[PBEsol] Cd4ZnO5 (R3m): calculated band gap = 0.0 eV; vs experiment: Cd0.8Zn0.2O (alloy, Fm-3m): optical gap = 2.52 eV (film, Optical gap)
[PBEsol] CdHg3Zn4Se8 (P3m1): formation energy = -0.5 eV per atom
[r2SCAN+SOC] TaGe2 (Pnma): density of states within about 0.4 eV of the Fermi level = 0.423 states/eV per atom
[r²SCAN] CaHfO3 (P63/mmc): volume = 14 Å³ per atom
[LDA] C6H18B3Cl6N3Si3 (R3c) (remark: doubtful: it includes the strain energy of another functional's geometry): formation energy = -0.7 eV per atom
[HSE06] CuFe2Se4 (C2/m): density of states within about 0.2 eV of the Fermi level = 0.313 states/eV per atom, spin polarisation near the Fermi level = 86.99 %, largest spin moment on one atom = 3.270 μB
[MACE-MPA-0 (machine-learned potential)] Ti4GaC2Se (P-6m2): elastic constant C44 = 108.6 GPa, Poisson's ratio (Hill average) = 0.225, longitudinal speed of sound in a polycrystal = 7.243 km/s, transverse speed of sound in a polycrystal = 4.314 km/s, elastic Debye temperature = 595.4 K
[SevenNet-l3i5 (machine-learned potential)] Ni5TlP (P4/mmm): elastic constant C44 = 39.76 GPa, Poisson's ratio (Hill average) = 0.355, longitudinal speed of sound in a polycrystal = 4.598 km/s, transverse speed of sound in a polycrystal = 2.178 km/s, elastic Debye temperature = 311.6 K
[r2SCAN+rVV10] TlZnI3 (C2/m): onset of strong absorption (10 per μm) = 3.573 eV, reflectance at 589 nm = 17.02 %, refractive index at 589 nm = 2.404, extinction coefficient at 589 nm = 0.000, refractive index at 193 nm = 1.661, extinction coefficient at 193 nm = 1.258
[HSE06] MgZn3S2Se2 (Fmm2): calculated band gap = 2.9 eV
[r²SCAN] NbMoNi2Co4 (Cmmm), constrained to the NbMoIr2Co4 lattice: magnetic moment = 0.3 μB per atom
[PET-OMAD-S (machine-learned potential)] MgHg2Zn2Se5 (I-4m2): bulk modulus = 54 GPa
[N12] C6Br6 (P21/c), biaxial ε∥ = +0.75%, (100) plane: calculated smallest direct gap = 2.557 eV
[vdW-DF] LaMn2 (Fd-3m) (remark: not the ground state): density of states within about 0.2 eV of the Fermi level = 1.581 states/eV per atom, spin polarisation near the Fermi level = -67.06 %, shear modulus (Hill average) = 16.77 GPa, Young's modulus (Hill average) = 43.47 GPa, elastic constant C11 = 59.37 GPa, elastic constant C12 = 23.66 GPa
[WC] Ga4S4SeTe (C2/m): density of states within about 0.2 eV of the Fermi level = 0.426 states/eV per atom
[r²SCAN] ScPdGa (P63/mmc): formation energy = -0.9 eV per atom
[LAK] A15 Zr3Au (Pm-3n): calculated band gap = 0.0 eV; vs experiment: band gap = 0 eV (a metal, no gap)
[SevenNet-0 (machine-learned potential)] HgAsP (R3m) (remark: doubtful: it relaxed to a cell whose proportions differ from the given one's by over 8%): volume = 28 Å³ per atom
[MACE-MPA-0 (machine-learned potential)] CaMgO4 (P-1), 58% unlike-species pairs, P-1 ordering: bulk modulus = 110 GPa
[HSE06] chalcopyrite CdGeAs2 (I-42d), at 1 GPa: calculated smallest direct gap = 0.572 eV; vs experiment: CdGeAs2 (I-42d) at ambient pressure: band gap = 0.53 eV
[HSE06] Pb2ZnSnSe2S2 (Pm): calculated smallest direct gap = 0.632 eV
[r²SCAN] WNi2 (Cmcm): density of states within about 0.2 eV of the Fermi level = 0.706 states/eV per atom
[PBEsol] RbPbRhF6 (F-43m): volume = 15 Å³ per atom
[PET-OMAD-S (machine-learned potential)] Ti5Ru6 (Immm), biaxial ε∥ = -1%, (100) plane: energy relative to the unstrained cell = 2.989 meV/atom, mean in-plane stress, positive in tension = -3.543 GPa
[SevenNet-l3i5 (machine-learned potential)] SiNbO4 (I-4m2): volume = 11 Å³ per atom
[MACE-MPA-0 (machine-learned potential)] TlI-type SnS, biaxial ε∥ = -2%, (010) plane: volume = 25 Å³ per atom; vs experiment: unstrained SnS (Pnma): volume = 24.31 Å³/atom (diffraction)
[LDA] FeSi-type CrSi: calculated band gap = 0.0 eV; vs experiment: band gap = 0 eV (metallic, no gap)
[PBEsol] BaNiCl6 (R-3m) (remark: doubtful: two programs disagree under PBEsol): reflectance at 589 nm = 20.48 %, extinction coefficient at 589 nm = 1.138
[HSE06] Li3PSe4 (I-42m): electron effective mass = 0.98 electron masses
[PET-OMat-S (machine-learned potential)] NbW4V5 (P4/mmm): volume = 15 Å³ per atom
[r²SCAN] Al6NP4As (P3m1): hole mass (harmonic mean over directions) = 0.379 m_e
[GLLB-SC] Cs2RbTl3I6 (C2/m): calculated smallest direct gap = 5.395 eV